Task: estimate the GW (G0W0 from r2SCAN) result for Al2 Se1 Te1 (R3m).
Answer: computed smallest direct gap 2.523 eV

Task: estimate the LDA (VWN) result for Ge1 Nd2 Ru2 Si1 (P4mm) (at 4 GPa).
Answer: density of states within about 0.2 eV of the Fermi level 4.084 states/eV per atom, spin polarisation near the Fermi level 82.53 % and largest spin moment on one atom 3.301 μB

Q: What does r²SCAN give for Al1 B8 Ta1 Ti2 (P6/mmm)?
A: The density is 6.224 g/cm³, the mean distance to the nearest neighbour is 1.956 Å, the lattice constant a is 3.026 Å, the lattice constant c is 13.13 Å and the mean distance from the Ti site to its 12 nearest neighbours is 2.389 Å.

Q: What does r²SCAN give for Al1 B2 Ga1 N4 (Amm2) (-2.25% biaxial strain in the (001) plane, other dimensions held)?
A: The mean distance to the nearest neighbour is 1.669 Å, the shortest distance from Ga to its first shell of neighbours is 1.864 Å and the longest distance from Ga to its first shell of neighbours is 1.868 Å.

Q: What does r²SCAN give for C1 Ge1 W2 (R3m)?
A: The density is 14.21 g/cm³, the mean distance to the nearest neighbour is 2.271 Å, the lattice constant a is 3.124 Å, the lattice constant c is 18.77 Å and the mean distance from the W site to its 3 nearest neighbours is 2.139 Å.

Task: estimate the HSE06 result for Ca1 Cl8 Sr1 Zn2 (I-4).
Answer: computed band gap 5.85 eV

Q: What does PBEsol give for Ni5 Pt1 (P-6m2) (-0.75% biaxial strain in the (0001) plane)?
A: The volume is 11.4 Å³/atom.

Experimentally, unstrained BeO (P63mc) has a volume of 6.90 Å³/atom (diffraction).
Q: What does PET-MAD-S 1.6 (machine-learned potential) give for wurtzite BeO (+1% biaxial strain in the (10-10) plane)?
A: The volume is 7.0 Å³/atom.

Q: What does PET-MAD-S 1.6 (machine-learned potential) give for Ga6 La1 Zn1 (P4/mmm)?
A: The lowest optical phonon at the zone centre (negative if imaginary) is 27.54 cm⁻¹.

Task: estimate the PBEsol result for Ca1 S1 Se2 Sn2 (Amm2).
Answer: volume 25.3 Å³/atom

Task: estimate the HSE06 result for In1 Mg1 Sc2 (P4/mmm).
Answer: energy of formation -0.35 eV/atom

Task: estimate the PBEsol result for Al1 B1 N1 P1 (Pmc21).
Answer: volume 11.5 Å³/atom

Q: What does HSE06 give for Ba1 Lu2 Se6 Sr1 (Cm)?
A: The computed band gap is 2.82 eV.

Task: estimate the PET-OMat-S (machine-learned potential) result for Be2 Bi3 Ge2 P1 (C2).
Answer: elastic Debye temperature 234.2 K

Q: What does OFR2 give for Bi1 Fe1 O6 Pb1 Sr1 (F-43m) (on the lattice of SrPbFeNbO6)?
A: The net moment is 0.29 μB/atom.

Q: What does r2SCAN+rVV10 give for Bi1 S5 Sb1 Sn2 (R3m) (remark: without LO-TO splitting)?
A: The top optical phonon is 285 cm-1.

Q: What does PET-OMAD-S (machine-learned potential) give for Nb1 W1 (Cmme)?
A: The shear modulus (Hill average) is 69.18 GPa, the Young's modulus (Hill average) is 187.0 GPa, the Poisson's ratio (Hill average) is 0.352, the longitudinal speed of sound in a polycrystal is 4.668 km/s, the transverse speed of sound in a polycrystal is 2.233 km/s and the elastic Debye temperature is 293.3 K.

Q: What does r²SCAN give for Pb1 Sc3 (P63/mmc)?
A: The energy of formation is -0.35 eV/atom.

Q: What does PET-OMat-S (machine-learned potential) give for BaAlAuGa2 (Imm2)?
A: The energy of formation is -0.52 eV/atom.

Task: estimate the r²SCAN result for HgCd4STe4 (R3m) (-0.8% biaxial strain in the (0001) plane).
Answer: volume 32.9 Å³/atom

Task: estimate the PBEsol result for L12 Ni3Co (Pm-3m) (remark: without LO-TO splitting).
Answer: top optical phonon 290 cm-1

Q: What does r²SCAN give for ScCdInO4 (R3m)?
A: The mean electron mass is 0.27 m_e.

Experiment gives unstrained Al2 O4 Sr1 (P21) a volume of 13.71 Å³/atom (diffraction).
Q: What does PET-OMat-S (machine-learned potential) give for Al2 O4 Sr1 (C2) (-0.75% biaxial strain in the (010) plane)?
A: The volume is 14.1 Å³/atom.

Task: estimate the SevenNet-l3i5 (machine-learned potential) result for Al1 Au1 S4 Sn1 (I-4).
Answer: lowest optical phonon at the zone centre (negative if imaginary) -28.64 cm⁻¹

Task: estimate the r2SCAN-L result for Mo2IrRh (P4/mmm) (+2.4% biaxial strain in the (001) plane, other dimensions held).
Answer: density of states within about 0.2 eV of the Fermi level 0.570 states/eV per atom, mean Fermi velocity 6.380 10⁵ m/s, energy relative to the unstrained cell 31.66 meV/atom and mean in-plane stress, positive in tension 14.09 GPa

Q: What does TASK give for MgIn2SeS2Te (P1)?
A: The mean electron mass is 0.33 m_e.

Task: estimate the PBEsol result for Mg1 O2 Zn1 (P63mc) (at 6 GPa).
Answer: volume 11.4 Å³/atom

Task: estimate the OFR2 result for Ga1 Pt7 (Fm-3m).
Answer: computed band gap 0.00 eV

Q: What does PBEsol give for Cu1 K1 S1 (P63/mmc)?
A: The volume is 20.8 Å³/atom.

Task: estimate the PBEsol+DMFT result for VSnSSe3 (Cm) (on the lattice of ZrSnSSe3).
Answer: largest lasting moment of a d shell in the paramagnet 1.163 μB, largest instantaneous moment of a d shell 2.012 μB and mass enhancement of the quasiparticles 2.296

Q: What does PBEsol give for In2B2P3Sb (R3m)?
A: The density of states within about 0.2 eV of the Fermi level is 0.037 states/eV per atom, the shear modulus (Hill average) is 43.07 GPa, the Young's modulus (Hill average) is 110.1 GPa, the elastic constant C11 is 131.9 GPa, the elastic constant C12 is 50.65 GPa and the elastic constant C13 is 45.48 GPa.

Q: What does TM give for BeZn2Te3 (P3m1) (at 0.5 GPa) (remark: doubtful: the cell isn't fully relaxed)?
A: The volume is 25.6 Å³/atom.